crystal  symmetry  case  method  remark  mean atomic volume [Å3/atom]  expt.
In4AsP3  Cm, No. 8  -  GFN1-xTB (tight binding)  -  27  -
Zr2Ti2PbGa  I4mm, No. 107  -  PBEsol  -  20  -
Sr2NiAuN  P4/mmm, No. 123  -  PBEsol  -  20  -
TiMoGeSi3  C2, No. 5  -  PBEsol  -  14  -
Na3In3SeS5  P31m, No. 157  -  PBEsol  -  21  -
Hg4S3Te  Pmn2_1, No. 31  -  PBEsol  -  27  -
Li3IrO4  Cmmm  -  vdW-DF2  not the ground state  10  -
Ba2NiPdO6  P3m1  -  PET-OMAD-S (machine-learned potential)  doubtful  14  -
Rb3K3OSe2  Fmm2, No. 42  -  PBEsol  -  31  -
MoSe2  R-3m  -  LDA  -  19  -
HfNi4Au  F-43m, No. 216  -  r²SCAN  -  13  -
PSF3  Pmn21  -  optPBE-vdW  -  19  -
Co2CuSn  P4/mmm  -  MACE-MPA-0 (machine-learned potential)  -  13  -
Fr4ZnP2  R-3m, No. 166  -  rVV10  -  45  -
ZnGeP2 (ZGP)  P-4m2, No. 115  -  LDA  -  19  ZnGeP2 (I-42d): volume 20.05 Å³/atom (diffraction)
ZrVI6  P-31m, No. 162  -  r²SCAN+D3(BJ)  not the ground state  38  -
Mg2SSe  R-3m  -0.5% biaxial strain in the (0001) plane  HSE06  -  19  -
BaBeSiO4  Cm, No. 8  -  SevenNet-0+D3(BJ) (machine-learned potential)  -  14  -
ScPtAgIn  F-43m, No. 216  -  LDA  -  17  -
ZrPtCu2  P4/mmm, No. 123  -  PBEsol  -  15  -
BaBi2O4  C2/m  +2.4% biaxial strain in the (100) plane  HSE06+D3(BJ)  -  19  -
Ge5S4Te  C2/m, No. 12  -  HSEsol  -  21  -
TaWGeSi3  P4mm, No. 99  -1.6% (100) biaxial strain  HSE06  -  14  -
chalcopyrite copper indium telluride  -  -  PET-OMAD-S (machine-learned potential)  -  30  volume 29.33 Å³/atom (diffraction)